Simulation summary

Calculations on orthorhombic GaEr₃S₆ in No. 36 with r²SCAN yield a mean atomic volume of 22.2 Å³ per atom. Experimentally, it has a volume of 21.75 Å³/atom (diffraction).
Calculations on orthorhombic MoW₂NbS₈ in No. 25 with vdW-DF3-opt2 yield a mean atomic volume of 18.1 Å³ per atom.